Simulation summary

Calculations on L12 Cu3Pd with MS2 yield a mean atomic volume of 12 A^3/atom. As measured, Cu3Pd (Pm-3m) has a volume of 12.56 Å³/atom (diffraction). With r2SCAN0, we obtain for inverse spinel Fe2CuO4 (Imma, orthorhombic) a site-resolved spin magnetic moment of Cu of 0.77 Bohr magnetons and a site-resolved spin magnetic moment of Fe of 4.07 Bohr magnetons. With r²SCAN, we obtain for tetragonal Au2LaGe2 (I4/mmm, tetragonal) a speed of sound for longitudinal waves of 3.71 km/s, a transverse sound velocity v_t of 1.84 km/s and a Debye temperature θ_D of 222 K. With vdW-DF-cx, we obtain for rhombohedral K2CaC2O6 (R-3m, rhombohedral) a mean atomic volume of 14 A^3/atom. In the lab, it shows a volume of 13.83 Å³/atom (diffraction). With LDA, we obtain for 2H-WSe2 (P63/mmc) (remark: the highest of several in any direction) a zone-centre longitudinal optic mode frequency of 309 1/cm. With PBE0, we obtain for alpha-CoI2 (P-3m1) a theoretical minimum vertical gap between the valence and conduction bands of 3.52 eV. Calculations on rhombohedral ReCl3 (R-3m, rhombohedral) with revTPSS (remark: it relaxed far from the starting structure) yield a mean atomic volume of 35 A^3/atom. In the lab, ReCl3 (R-3m) shows a volume of 26.13 Å³/atom (diffraction). Calculations on Heusler MnFe2Si with RPBE yield a site-resolved spin magnetic moment of Fe of 0.62 Bohr magnetons and a site-resolved spin magnetic moment of Mn of 2.54 Bohr magnetons. Experimentally, it has an ordered moment of 2.3 μB (L2_1 full Heusler, for Mn, neutron diffraction). With vdW-DF-cx, we obtain for hexagonal CdMg3 (P6_3/mmc, hexagonal) a formation enthalpy of -0.1 eV atom⁻¹. Experiment gives it a formation enthalpy of -22.6 kJ/mol for CdMg3, or -0.0585 eV/atom (DO19). With r2SCAN+D4, we obtain for orthorhombic NiBaF4 (Cmc2_1, orthorhombic) a lattice parameter along the a axis of 4.158 angstrom, a b-axis lattice constant of 14.358 angstrom and a c of 5.770 angstrom. Experiment gives NiBaF4 (Cmc21) a = 4.14 Å (on the paper's own axes). With LDA, we obtain for TlInP2Se6 (P-1) a formation enthalpy of -0.2 eV atom⁻¹. Calculations on pyrite-type MnTe2 (Pa-3, cubic) with OFR2 yield a mean atomic volume of 24 A^3/atom. As measured, MnTe2 (Pa-3) has a volume of 27.89 Å³/atom (diffraction). With r2SCAN0, we obtain for monoclinic SeCl4 (C2/c, monoclinic) a theoretical band gap of 4.9 eV. With HSE06, we obtain for orthorhombic AgVO8I2 (Pccn, orthorhombic) (r²SCAN-relaxed geometry) a theoretical minimum vertical gap between the valence and conduction bands of 2.72 eV. With optB86b-vdW, we obtain for orthorhombic AlOCl (Pmmn, orthorhombic) a formation enthalpy of -2.6 eV atom⁻¹. Experimentally, it has a formation enthalpy of -794.8 kJ/mol (powder, 298 K, solution calorimetry). With B3LYP, we obtain for quartz-type GaAsO4 a bulk modulus B_0 of 34 GPa. Calculations on pyrite-type OsS2 (Pa-3, cubic) with vdW-DF2 yield a lattice parameter along the a axis of 5.855 angstrom. Measurements on it find a = 5.62 Å (erlichmanite, approximate value). Calculations on stage-1 RbC8 with revPBE yield a formation enthalpy of 0.0 eV atom⁻¹. In experiments on it, the formation enthalpy is -47.8 kJ/mol. Calculations on orthorhombic MgB4 (Pnma, orthorhombic) with vdW-DF-cx yield a formation enthalpy of -0.1 eV atom⁻¹. Measurements on it find a formation enthalpy of -105.1 kJ/mol (298 K). With r²SCAN, we obtain for α-Mg3Sb2 a theoretical minimum vertical gap between the valence and conduction bands of 1.79 eV. With PBE+D3, we obtain for B2 AlPd a lattice parameter along the a axis of 3.037 angstrom. When it is measured, a = 3.036 Å (CsCl type, high-temperature form). With HSE06, we obtain for CdI2-type GeI2 a formation enthalpy of -0.3 eV atom⁻¹. Measurements on it find a formation enthalpy of -88.002 kJ/mol (298 K). Calculations on marcasite-type RuSb2 with rVV10 yield a mean atomic volume of 23 A^3/atom. In the lab, RuSb2 (Pnnm) shows a volume of 21.05 Å³/atom (diffraction). Calculations on C15 Rh2La with PBE0 yield a mean atomic volume of 18 A^3/atom. Measurements on it find a volume of 18.63 Å³/atom (diffraction). With rVV10, we obtain for B1 MnO a mean atomic volume of 11 A^3/atom. When it is measured, the volume is 10.98 Å³/atom (diffraction). With vdW-DF3-opt2, we obtain for tetragonal ZnEu2Ge2OS6 (P-42_1m, tetragonal) a lattice parameter along the a axis of 9.322 angstrom and a c of 6.091 angstrom. Measurements on it find a = 9.397, c = 6.159 Å (powder XRD). With r2SCAN+rVV10 with independent particles and HSE06's gap, where absorption reaches 1 per μm, we obtain for rhombohedral BiI3 (R-3) (on the r2SCAN+rVV10 structure) a theoretical optical band gap of 3.11 eV. Measurements on it find a band gap of 1.67 eV. Calculations on CsCl-type AlNi with PBEsol yield a formation enthalpy of -0.7 eV atom⁻¹. Experiment gives it a formation enthalpy of -118.5 kJ/mol (β). With r2SCAN+rVV10, we obtain for cubic Al2Mg3Si3O12 (Ia-3d, cubic) a bulk modulus B_0 of 179 GPa. Experiment gives it a bulk modulus of 179 GPa (garnet, 300 K, natural sample, K' fixed at 4, high-pressure compression). Calculations on ThRh3 (Pm-3m) with HSE06 yield a formation enthalpy of -0.9 eV atom⁻¹. Measurements on it find a formation enthalpy of -241 kJ/mol, or -0.625 eV/atom (high-temperature direct synthesis calorimetry). With vdW-DF-cx, we obtain for PbVO3Cl (Pnma) a lattice parameter along the a axis of 10.016 angstrom, a b-axis lattice constant of 5.255 angstrom and a c of 7.113 angstrom. In experiments on it, a = 10.058, b = 5.289, c = 7.187 Å (single crystal, 298 K, single-crystal X-ray diffraction, on the paper's own axes). Calculations on monoclinic Ta2Rb3AsS11 (Cc, monoclinic) with HSE06 yield a mean atomic volume of 28 A^3/atom. In experiments on it, the volume is 25.67 Å³/atom (100 K, diffraction).